First-principles data

Cd5SSeTe3 (Cm), +1.5% biaxial strain in the (001) plane by PBEsol => V/N 31.1 A^3/atom
tetragonal ordered In0.5Ga0.5Se (P4/mmm, no. 123) by optPBE-vdW => V/N 24.4 A^3/atom
monoclinic C7H5P (Pc, no. 7) by HSE06+D3 => V/N 12.4 A^3/atom
orthorhombic CO2 (Pbcn, no. 60), at p = 1 GPa by r2SCAN+D3(BJ) => V/N 13.1 A^3/atom [lab value: CO2 (Pa-3) at ambient pressure: volume = 14.82 Å³/atom (150 K, diffraction)]
Fe3PtMn4 (Pmmm) by PET-OMat-S (machine-learned potential) => V/N 11.6 A^3/atom
rhombohedral PbVF6 (lead vanadium fluoride) (R-3m, no. 166) by SevenNet-l3i5 (machine-learned potential) => V/N 13.7 A^3/atom
monoclinic intermetallic AuHg5 (P21/m, no. 11) by PBEsol => V/N 22.4 A^3/atom
orthorhombic ordered YFe4Si0.5Ge0.5 (Immm, no. 71) by PET-OMat-S (machine-learned potential) => V/N 14.3 A^3/atom
orthorhombic intermetallic Ag13In3 (Amm2, no. 38), +1% [100] uniaxial strain by HSE06 => V/N 18.5 A^3/atom
monoclinic LuCoGaO4 (lutetium cobalt gallium oxide) (Cm, no. 8), at p = 6 GPa by PBEsol => V/N 11.4 A^3/atom
La4MoSbSe2 (P2/m) by r2SCAN => V/N 31.0 A^3/atom
Pb3SeTe2 (Cmmm), at 4 GPa by PBEsol => V/N 26.6 A^3/atom
trigonal ordered Ba0.5Sr0.5RhO3 (P3m1, no. 156) by r2SCAN-L => V/N 14.1 A^3/atom
orthorhombic PbSn2ZnTe4 (lead tin zinc telluride) (Pmm2, no. 25) by PBEsol => V/N 29.9 A^3/atom
trigonal intermetallic CoAgCu2Al6 (P3m1, no. 156) by HSE06 => V/N 15.0 A^3/atom
tetragonal ZrRu5Si4 (zirconium ruthenium silicide) (P4/mmm, no. 123) by HSE06 => V/N 13.1 A^3/atom
ZrTi7Au2Ag2 (I4mm) by EAM (force field) (remark: doubtful: it relaxed to a cell whose proportions differ from the given one's by over 8%) => V/N 18.4 A^3/atom
tetragonal InSc2BSb4 (P-4m2, no. 115) by PET-OMat-S (machine-learned potential) => V/N 30.8 A^3/atom
monoclinic C4OS5 (Pc, no. 7) by r2SCAN+D4 => V/N 18.2 A^3/atom [lab value: volume = 18.66 Å³/atom (294 K, diffraction)]
orthorhombic S (Cmcm, no. 63), at p = 3 GPa by rev-vdW-DF2 => V/N 20.8 A^3/atom [lab value: S (Fddd) at ambient pressure: volume = 26.15 Å³/atom (293 K, diffraction)]
orthorhombic K2CdSiTe4 (Fmm2, no. 42), +1.5% biaxial strain parallel to (010) by PBEsol => V/N 32.3 A^3/atom
ilmenite-type CaSnO3 by rigid-ion Morse (force field) => V/N 13.4 A^3/atom [lab value: volume = 13.29 Å³/atom (diffraction)]
monoclinic Ca2ScAgTe4 (calcium scandium silver telluride) (P2/m, no. 10) by PBEsol => V/N 28.2 A^3/atom
Al2PAs (P-4m2) by rev-vdW-DF2 => V/N 22.0 A^3/atom